DFT results

crystal  space group  system  measured  method  remark  result
Al3NPSb  Cm, monoclinic  -  -  LDA  -  volume per atom 18.1 Å3/atom
CdCu3S2Se2  P3m1, trigonal  -  -  SCAN  doubtful: it includes the strain energy of another functional's geometry  ΔHf -0.29 eV/atom
MgSn2O3 (magnesium tin oxide)  P4mm, tetragonal  -  -  rev-vdW-DF2  -  lattice parameter a 3.870 Å; lattice constant c 14.40 Å; ρ 4.769 g/cm^3; average nearest-neighbour interatomic distance 2.116 Å
ZrTiO4  I-4m2  +1% uniaxial strain along [110]  unstrained ZrTiO4 (alloy, Pbcn): highest zone-centre phonon 799 cm⁻¹ (Raman spectroscopy)  GGA-PBEsol  without LO-TO splitting  highest optical phonon frequency at Γ 656 1/cm
W2Mo2S3Se5  Cm  +1% biaxial strain in the (100) plane  -  optB88-vdW  -  hole effective mass (harmonic mean over directions) 0.793 m_e
ordered Mg0.75Zn0.25O  Pm-3m, cubic  +0.8% (001) biaxial strain  -  SCAN  -  E_strained − E_unstrained 1.074 meV/atom; average in-plane stress (tensile positive) 2.624 GPa
ordered AlP0.5As0.5  R3m, rhombohedral  -  -  PBE+D4  -  compression modulus 80 GPa
Ni-Au-Cu-Sn compound Ni6AuCu2Sn3  Immm, orthorhombic  (100) biaxial strain, ε∥ = +2%, ε⊥ = 0  -  GGA-PBEsol  -  near-Fermi-level density of states (DOS, window half-width ≈ 0.4 eV) 0.566 states/eV per atom; E_strained − E_unstrained 11.69 meV/atom; average in-plane stress (tensile positive) 6.766 GPa
Al5InN6 (aluminum indium nitride)  P31m, trigonal  -  -  RPBE  -  volume per atom 11.6 Å3/atom
La2FeCoO6 (lanthanum iron cobalt oxide)  P-1, triclinic  +1.5% axial strain in the [100] direction  -  MACE-MPA-0 (machine-learned potential)  -  volume per atom 12.4 Å3/atom
BN  F-43m  -  BN (hexagonal (layered), P63/mmc): smallest direct gap 6.42 eV (film, 300 K, photocurrent excitation spectroscopy)  GW (G0W0 from PBE)  -  calculated direct gap Eg,dir 11.06 eV
ordered Sn0.2Si0.8C  P3m1, trigonal  -  -  GGA-PBE  -  polycrystalline transverse sound velocity 6.003 km s⁻¹; elastic Debye temperature θD 869.3 K
Fe5CoNi2B8 (iron cobalt nickel boride)  Pm, monoclinic  -  -  GGA-PBEsol  -  lattice parameter a 5.237 Å; b-axis lattice constant 2.985 Å; lattice constant c 7.864 Å; ρ 7.321 g/cm^3; average nearest-neighbour interatomic distance 1.949 Å; β angle of the conventional unit cell 90.41 deg
Gd2GeSi  Amm2  -  -  GGA-PBEsol  -  near-Fermi-level density of states (DOS, window half-width ≈ 0.2 eV) 0.686 states/eV per atom; average Fermi velocity 3.287 10⁵ m/s; spin polarization around the Fermi energy -25.10 %; largest on-site spin moment 6.877 μ_B
WSe3 (tungsten selenide)  P4/nmm, tetragonal  -  -  PET-MAD-S 1.6 (machine-learned potential)  -  lowest optical phonon frequency at Γ (imaginary shown as negative) -41.27 1/cm
TiSi4C5  R3m  at 4 GPa  -  GFN1-xTB (tight binding)  -  calculated direct gap Eg,dir 0.939 eV